crystal  symmetry  system  method  remark  result  experiment
Ag2BiAlS4  Pmn21  -  MACE-MPA-0 (machine-learned potential)  -  shear modulus (Hill average) 6.97 GPa; Young's modulus (Hill average) 19.54 GPa; Poisson's ratio (Hill average) 0.402  -
stannite Cu2CdGeSe4  I-42m  -  r²SCAN  -  calculated smallest direct gap 0.154 eV  band gap = 1.2 eV (tetragonal stannite, single crystal, 300 K, optical absorption)
Ti4Pd4Zn  I4/mmm  -  r²SCAN+SOC  -  density of states within about 0.2 eV of the Fermi level 0.833 states/eV per atom  -
Ta2WAl  P4/mmm  neutral Al vacancy, 32-atom cell  r²SCAN  -  mean outward shift of the defect site's first shell of neighbours -0.040 Å; largest shift of a host atom 0.086 Å  -
HfPd3  -  (0001) film, about 12 Å thick, with Pt for the outermost Pd  PBEsol  -  density of states within about 0.2 eV of the Fermi level 0.265 states/eV per atom  -
MoP2  Cmc21  -  r²SCAN+rVV10  -  volume 14.7 Å³/atom  -
SnGe2Si4  P1  Sb substituting for Sn (SbSn) (next to 1 Ge, 1 Si and 2 Sn), substitution level 1/4  HSE06  -  substitution energy 0.53 eV  -
NiCuIn4  -  (101) film, slab thickness ca. 7 Å, Miller indices {111} in the underlying cubic lattice, Al substitution at the outermost In positions  HISS  -  work function 3.93 eV  -
Ir2In3  P-3m1  (0001)-oriented surface, 22.0 Å slab  MACE-MPA-0 (machine-learned potential)  -  surface energy 0.98 J/m2  -
DyTl  Pm-3m  -  HSE06  -  calculated band gap 0.00 eV  -
orthorhombic LaGaO3  -  Cd substituting for Ga (CdGa), substitution level 1/8  PBEsol  doubtful: the moment doesn't fit the electron count, so bands are partly filled on this k-mesh  net spin moment of the cell 0.830 μB; largest spin moment on one atom 0.096 μB  -
Mn2B  Fddd  (010)-oriented surface, 3.5 Å slab  HSE06  -  calculated band gap 0.00 eV  bulk Mn2B (phase not stated): band gap = 0 eV (a metal, no gap)
SrMg4AgZn2  R-3m  -  PBEsol  -  density of states within about 0.4 eV of the Fermi level 0.431 states/eV per atom; shear modulus (Hill average) 19.19 GPa; Young's modulus (Hill average) 49.07 GPa; elastic constant C11 79.78 GPa; elastic constant C12 26.98 GPa; elastic constant C13 23.46 GPa  -
Al2S3  Cmc21  -  LDA  -  hole mass (harmonic mean over directions) 0.865 m_e  -
AgInTiS3  Cmcm  (010)-oriented surface, 15.1 Å slab  HSE06  -  calculated band gap 0.40 eV  -
Cu9CoSb2  P-3m1  -  r²SCAN  -  formation energy 0.15 eV/atom  -
Mg2PdGa8  P4/mmm  neutral Pd-on-Mg antisite, 33-atom cell  r²SCAN  -  density of states within about 0.4 eV of the Fermi level 0.335 states/eV per atom  -
GaBP2  P-4m2  Si substituting for P (SiP), substitution level 1/16  PET-OMat-S (machine-learned potential)  -  substitution energy 1.02 eV  -
ordered Cs1.5Rb0.5AgBi  Pm  -  r²SCAN  -  formation energy -0.43 eV/atom  -
Y4AgSeS2  P2/m  neutral Ag-on-Se antisite defect (AgSe), supercell size: 32 atoms, reference: pure elements  LDA  doubtful: it includes the strain energy of another functional's geometry  formation energy 3.43 eV  -
Sr4Al2Ge2BiAs  Pm  -  PBEsol  -  density of states within about 0.4 eV of the Fermi level 0.246 states/eV per atom  -
Ni6V6O19Cl2  P1  dopants on mutually distant sites  r²SCAN  doubtful: the cells may differ in a second way, such as a distortion that only some of them made, so their differences needn't come from the stated change  interaction energy of the pair (negative for attraction) -0.254 eV  -
Mg2RhGa  P63/mmc  Al substituting for Ga (AlGa), substitution level 1/8  r²SCAN  -  lattice constant a 4.311 Å; lattice constant c 8.694 Å; mean distance from the doped site to its 3 nearest neighbours 2.476 Å; change in volume per atom 0.032 %  -
Ba6Mg7  R-3m  neutral Mg-site vacancy (VMg) (6-fold site), Mg-rich limit, 26-atom supercell  PBEsol  -  formation energy 1.11 eV  -
SrPb2F6  Immm  -  PBEsol  -  shear modulus (Hill average) 26.81 GPa; Young's modulus (Hill average) 71.87 GPa; Poisson's ratio (Hill average) 0.340; longitudinal speed of sound in a polycrystal 4.035 km/s; transverse speed of sound in a polycrystal 1.985 km/s  -
Cs3Rb2CuSb2  R-3m  neutral Cs-site vacancy (VCs) (next to 4 Cs, 3 Cu, 4 Rb and 3 Sb), supercell size: 32 atoms, reference: pure elements  r²SCAN+rVV10  doubtful: it includes the strain energy of another functional's geometry  formation energy 1.39 eV  -
Sc6O5  C2/m  (010)-oriented surface, 9.4 Å slab  r²SCAN  -  mean distance to the nearest neighbour 2.168 Å; distance between the film's outermost nuclei 8.076 Å; shortest distance between two atoms 2.071 Å  -
La3Ni8Sn  Cm  -  LDA  -  density of states within about 0.4 eV of the Fermi level 0.775 states/eV per atom  -
Cr2Al  P-3m1  -  HSE06  -  density of states within about 0.2 eV of the Fermi level 0.419 states/eV per atom; mean Fermi velocity 5.781 10⁵ m/s  -
ordered Mg0.25Zn0.75S0.5Se0.5  R3m  neutral Se-on-S antisite defect (SeS) (next to 1 Mg and 3 Zn), 32-atom host supercell  HSE06  -  calculated widest gap near the Fermi level 2.703 eV; calculated gap between filled and empty levels 2.703 eV  -
AgCuTl2Cl6  I4/mmm  neutral Tl-on-Cl antisite defect (TlCl) (site 2 of 2), supercell size: 30 atoms, reference: pure elements  rMS-RPBEl  doubtful: it includes the strain energy of another functional's geometry  formation energy -0.04 eV  -
ordered BeIn2Si0.5Ge0.5N4  Amm2  -  r²SCAN+D3(BJ)  -  hole mass (harmonic mean over directions) 0.391 m_e  -